First-principles data

- Si2Se (Cmcm), two-dimensional crystal, layer count 1: DFT (LDA) (remark: doubtful: the gap is so narrow that the bands may be crossed or inverted) calculated lowest direct bandgap 0.032 eV
- Ca3SiO (Pm-3m): DFT (r2SCAN) mean atomic volume 20.9 Å^3/atom; vs experiment: Ca3SiO (Pnma): volume 20.98 Å³/atom (diffraction)
- (010) PdNi3 surface (C2/m), slab thickness = 5.2 Å: hybrid DFT (HSE06) (remark: doubtful: the cells may be in different spin or electronic states, so their differences needn't come from the stated change) electron work function 4.06 eV
- ZrFe10Si2 (C2/m), v_Si^{×} defect, 26-atom simulation cell, with respect to the elemental phases: hybrid DFT (HSE06) (remark: doubtful: it includes the strain energy of another functional's geometry) energy of formation 3.07 eV
- AuZn5 (P-62m): PET-OMat-S (machine-learned potential) Hill shear modulus 22.85 GPa, VRH Young's modulus 62.24 GPa, C11 147.6 GPa, C12 70.36 GPa, C13 76.99 GPa, C33 66.11 GPa
- Zr2V2MoIr (Cmcm): PET-OMAD-S (machine-learned potential) polycrystalline transverse sound velocity 2.217 km/s, Debye temperature derived from elastic moduli 293.1 K
- Hf2Ta2NbC5 (I4/mmm), v_Nb^{×} defect, 50-atom simulation cell, with respect to the elemental phases: DFT (r2SCAN) energy of formation 5.37 eV
- (100) HfMoGe surface (Pnma), slab thickness = 10.4 Å: DFT (LDA) N(E) within ~0.2 eV of E_F 0.613 states/eV per atom
- ScHf2B6 (P-31m), Sc_Hf^{×} defect, 27-atom simulation cell, with respect to the elemental phases: revTPSS (remark: doubtful: it includes the strain energy of another functional's geometry) energy of formation 0.80 eV
- SrAg2Al3 (P6/mmm), v_Al^{×} defect, cell size N_atoms = 36: WC N(E) within ~0.4 eV of E_F 0.335 states/eV per atom
- Ru4Ni3, (100) film, about 8 Å thick ({221} on the underlying cubic axes), with Fe for the outermost Ru: DFT (LDA) calculated band gap 0.00 eV
- Cr5Ir (P4/mmm), v_Ir^{×} defect, cell size N_atoms = 24: DFT (PBEsol) (remark: doubtful) average outward breathing displacement of the defect's nearest neighbours -0.055 angstrom, largest displacement magnitude among host-lattice atoms 0.138 angstrom
- Sc2CrH6 (Fm-3m), Mn substituting for Cr, 1 in 4: AM05 (remark: doubtful) net spin magnetic moment per cell 0.051 μ_B, largest single-site spin moment (m_max) 0.005 μ_B
- HfTaS2Se2, sheet: HISS (remark: doubtful) electron work function 4.95 eV
- Ge4SiC (I-4m2), Si_i^{×} defect, cell size N_atoms = 30: HISS N(E) within ~0.4 eV of E_F 0.006 states/eV per atom
- Sc4RuCu2Ga (R-3m), Ge_Ga defect, on 1 of 4 sublattice sites: optB88-vdW (remark: doubtful: it includes the strain energy of another functional's geometry) energy of substitution -0.41 eV
- K3LaBr6 (R-3): hybrid DFT (HSE06) cell parameter a 8.342 angstrom, c-axis lattice parameter 20.79 angstrom, crystallographic density D_x 2.924 g/cm3, mean distance to the closest neighbouring atom 3.055 angstrom, shortest nearest-neighbor distance 2.947 angstrom
- Cd2HgS2Te (Imm2): Stillinger-Weber (force field) mean atomic volume 27.5 Å^3/atom
- Sc2AlN (P63/mmc), C substituting for N, 25% C: DFT (r2SCAN) N(E) within ~0.4 eV of E_F 0.495 states/eV per atom
- BaSr3Pd (Pm-3m): DFT (PBEsol) N(E) within ~0.4 eV of E_F 0.869 states/eV per atom
- tetragonal strontium molybdate, Rb_Sr defect, on 1 of 4 sublattice sites: DD-r2SCANH calculated largest E_g near the Fermi energy 4.640 eV, calculated electronic gap between occupied and empty levels 1.222 eV, net spin magnetic moment per cell 1 μ_B, largest single-site spin moment (m_max) 0.240 μ_B
- CaTlI3, Pb_Tl defect in a sheet, on 1 of 6 sublattice sites: DFT (LDA) net spin magnetic moment per cell 1 μ_B, largest single-site spin moment (m_max) 0.779 μ_B
- InGa6As3Sb4 (Imm2), neutral Sb vacancy (site 1 of 4), 28-atom cell: hybrid DFT (HSE06) calculated electronic gap between occupied and empty levels 0.000 eV
- Y4P4Te3Se (Cm): PET-MAD-S 1.6 (machine-learned potential) mean atomic volume 23.9 Å^3/atom
- TiTa5Al2C4 (P-3m1), Sc substituting for Ta (site 2 of 3), 1 in 20: DFT (r2SCAN) cell parameter a 3.102 angstrom, c-axis lattice parameter 18.94 angstrom, mean dopant-site bond length (CN = 3) 2.224 angstrom, atomic volume change ΔΩ/Ω_0 0.701 %
- Ag2InGa2Sn3 (C222): HSEsol (remark: doubtful: it relaxed to a cell whose proportions differ from the given one's by over 8%) N(E) within ~0.4 eV of E_F 0.342 states/eV per atom, E_mix (ref. Ag2In3Sn3 and Ag2Ga3Sn3, both C222) -2.058 meV per atom
- CrCoNiPt (Pmmm): HISS (remark: doubtful) mean atomic volume 14.1 Å^3/atom
- Ni5GeS2 (I4/mmm), Br_S defect, on 1 of 8 sublattice sites: hybrid DFT (HSE06) (remark: doubtful) net spin magnetic moment per cell 0.024 μ_B
- caesium selenide (Cs2Se) (Fdd2), (010) surface plane, slab thickness = 14.4 Å: DFT (PBEsol) EA 0.97 eV
- NaO3Cl (P213), Sr_Na defect, on 1 of 8 sublattice sites: DFT (PBEsol) energy of substitution 0.37 eV
- NiAg2Cu4 (I4mm): MACE-MPA-0 (machine-learned potential) mean atomic volume 13.6 Å^3/atom
- ZrSn3Se8 (P-1), Bi_Sn defect (site 1 of 2), on 1 of 6 sublattice sites: DFT (LDA) calculated electronic gap between occupied and empty levels 0.000 eV